Formula & Space group & Method & Result & experimental value \\
\hline
Mg$_2$ZrBr$_6$ & P2$_1$/m & r2SCAN+rVV10 & net magnetic moment 0.0 μB per atom & - \\
RbAg2NbS4 & C2 & r2SCAN meta-GGA & density 3.79 g/cm³; energy above competing phases 35 meV/atom; cohesive energy 3.94 eV/atom & - \\
Yb$_3$Mg$_3$GaAl$_2$ & P-62m & r2SCAN meta-GGA & volume 24 Å³ per atom & - \\
Th$_2$Cu$_2$ZnGe & P-6m2 & r2SCAN meta-GGA & shear modulus 34 GPa; Young's modulus 91 GPa & - \\
NbMo2Te5I & R3m & HSE06 hybrid DFT & theoretical least direct gap 0.53 eV & - \\
LuAc$_2$ScO$_6$ & P2$_1$/c & HSE06 hybrid DFT & theoretical band gap 5.7 eV & - \\
rhenium dioxide (ReO$_2$) & P2$_1$/c & r2SCAN meta-GGA & centre of the filled O p states -6.24 eV & - \\
YB6 & Pm-3m & r2SCAN meta-GGA & volume 10 Å³ per atom & - \\
Mo$_2$Br$_3$Cl$_3$ & Amm2 & r2SCAN+U+rVV10 & volume 28 Å³ per atom & - \\
CsPbH$_3$ & Pm-3m & HSE06 hybrid DFT & theoretical least direct gap 0.44 eV & - \\
CsScCl$_3$ & P6$_3$/mmc & HSEsol & volume 28 Å³ per atom & volume 28.28 Å³/atom (diffraction) \\
KBiPt$_2$O$_6$ & Cm & r2SCAN+rVV10 & net magnetic moment 0.0 μB per atom & - \\
Th$_2$Po & P4/nmm & r2SCAN+rVV10 & net magnetic moment 0.0 μB per atom & - \\
BiSbBr$_2$ & C2/m & HSE06 hybrid DFT & theoretical least direct gap 1.04 eV & - \\
CaOs$_2$O$_6$ & P-31m & r2SCAN meta-GGA & net magnetic moment 0.0 μB per atom & - \\
LiMn$_4$Zn$_4$Ge$_4$ & Imm2 & r2SCAN meta-GGA & volume 15 Å³ per atom & - \\
Cu$_3$NiS$_4$ & I-42m & DFT (PBEsol) & net magnetic moment 0.0 μB per atom & - \\
Mg3BeSe4 & P-43m & HSE06 hybrid DFT & formation energy -1.2 eV per atom & - \\
TiV2O5 & Cc & r2SCAN+U & largest atomic moment 1.51 μB; magnetisation 0.00 T; lead of parallel spins over the best other order -21.1 meV per magnetic atom & - \\
K5LiO2I2 & Pbam & DFT (PBE) & net magnetic moment 0.0 μB per atom & - \\
InGaN2 & I-42d & r2SCAN meta-GGA & net magnetic moment 0.0 μB per atom & - \\
Fe2Mo3O8 & R3m & r2SCAN+U & density 5.78 g/cm³; energy above competing phases 192 meV/atom & Fe2Mo3O8 (kamiokite, P63mc): density 5.96 g/cm³ (measured specific gravity) \\
Mn$_2$F$_3$ & P-31m & r2SCAN+U & formation energy -2.5 eV per atom & - \\
Eu$_2$BN$_2$Br & Pnnm & r2SCAN meta-GGA & largest atomic moment 6.68 μB; magnetisation 1.31 T; lead of parallel spins over the best other order 4 meV per magnetic atom & - \\